{"formula": "CdI2-type VCl2", "sg": "#164", "xc": "rev-vdW-DF2", "spin moment of V [μB]": 2.27}
{"formula": "AlV4S8", "sg": "F-43m", "xc": "HSEsol", "spin moment of V [μB]": 1.60}
{"formula": "LaVI5O16", "sg": "#14", "xc": "r2SCAN0", "spin moment of V [μB]": 0.73}
{"formula": "VMoO5", "sg": "#85", "xc": "PBE0", "spin moment of V [μB]": 0.66, "experiment": "ordered moment = 0.41 μB (for V, 2 K, neutron powder diffraction)"}